Simulation summary

Q: What does DFT (PBE) give for NiPtF6 (#148)?
A: The ΔHf is -1.5 eV/atom.

Task: estimate the DFT (PBE) result for yttrium vanadate (YVO4) (#141).
Answer: ΔHf -3.0 eV/atom

Task: estimate the r2SCAN meta-GGA result for Na10Fe2O7 (#8).
Answer: ΔHf -1.4 eV/atom

Q: What does r2SCAN meta-GGA give for ZrIr3B (#221)?
A: The ΔHf is -0.6 eV/atom.

Task: estimate the rev-vdW-DF2 result for ordered KSn0.5Ge0.5F3 (#146).
Answer: ΔHf -2.6 eV/atom

Q: What does r2SCAN+rVV10 give for Fe2OSe (#123)?
A: The ΔHf is -0.8 eV/atom.

Q: What does r2SCAN+U give for MnCrF6 (#2)?
A: The ΔHf is -2.9 eV/atom.

Task: estimate the DFT (PBEsol) result for YCr4Fe8 (#139).
Answer: ΔHf 0.0 eV/atom

Q: What does r2SCAN meta-GGA give for HfTiNi6 (P63/mmc)?
A: The ΔHf is -0.5 eV/atom.

Task: estimate the r2SCAN meta-GGA result for LuRhO3 perovskite.
Answer: ΔHf -2.4 eV/atom
As measured, it has a formation enthalpy of -1180 kJ/mol (at 298 K, by a solid-electrolyte electrochemical cell).

Q: What does r2SCAN+U give for BeFeAlO4 (#74)?
A: The ΔHf is -2.6 eV/atom.

Q: What does r2SCAN meta-GGA give for Lu3Mg2ZnGa3 (#38)?
A: The ΔHf is -0.5 eV/atom.

Q: What does r2SCAN+rVV10 give for Cu2SnBr6 (#5)?
A: The ΔHf is -0.6 eV/atom.

Q: What does HSE06 hybrid DFT give for MgMn5Te8 (#164)?
A: The ΔHf is -0.6 eV/atom.

Q: What does DFT (PBEsol) give for Zr6FeIn2 (#189)?
A: The ΔHf is -0.3 eV/atom.

Q: What does r2SCAN meta-GGA give for Cs3MgBr4Cl (#140)?
A: The ΔHf is -2.0 eV/atom.

Task: estimate the r2SCAN meta-GGA result for RbNiF4 (I4/mcm).
Answer: ΔHf -2.4 eV/atom

Q: What does r2SCAN+rVV10 give for AgSbSe2 (R-3m)?
A: The ΔHf is -0.2 eV/atom.
In the lab, AgSbSe2 (Fm-3m) shows a formation enthalpy of -91 kJ/mol (298 K, EMF).

Q: What does DFT (PBE) give for common salt (NaCl) (#136)?
A: The ΔHf is -1.8 eV/atom.
In experiments on NaCl (halite, Fm-3m), the formation enthalpy is -411.15 kJ/mol (298 K).

Task: estimate the r2SCAN meta-GGA result for NaFe2O3 (#164).
Answer: ΔHf -1.6 eV/atom

Task: estimate the r2SCAN meta-GGA result for RbZn2(BO3)Cl2 (#155).
Answer: ΔHf -2.0 eV/atom

Q: What does r2SCAN+rVV10 give for Rb4Mn3Cl4F8 (I4/mmm)?
A: The ΔHf is -2.5 eV/atom.

Q: What does r2SCAN meta-GGA give for BaAc2Ge2O8 (R-3m)?
A: The ΔHf is -2.9 eV/atom.

Q: What does HSE06 hybrid DFT give for Ba2AuI4Br (C2/m)?
A: The ΔHf is -1.6 eV/atom.

Task: estimate the r2SCAN meta-GGA result for CaZrSi (#129).
Answer: ΔHf -0.5 eV/atom

Q: What does HSE06 hybrid DFT give for KGaB2O5 (#5)?
A: The ΔHf is -2.3 eV/atom.

Task: estimate the r2SCAN meta-GGA result for Cs2KZn3As3 (#193).
Answer: ΔHf -0.6 eV/atom

Q: What does r2SCAN meta-GGA give for CaAuBi (#186)?
A: The ΔHf is -0.8 eV/atom.

Q: What does DFT (PBEsol) give for Li17Mg12 (#217)?
A: The ΔHf is 0.0 eV/atom.

Q: What does r2SCAN meta-GGA give for SrAuSn (#194)?
A: The ΔHf is -0.8 eV/atom.

Task: estimate the r2SCAN+U result for NaCrVF6 (#146).
Answer: ΔHf -3.0 eV/atom

Task: estimate the DFT (PBE) result for Li4Ga (I4/m).
Answer: ΔHf -0.2 eV/atom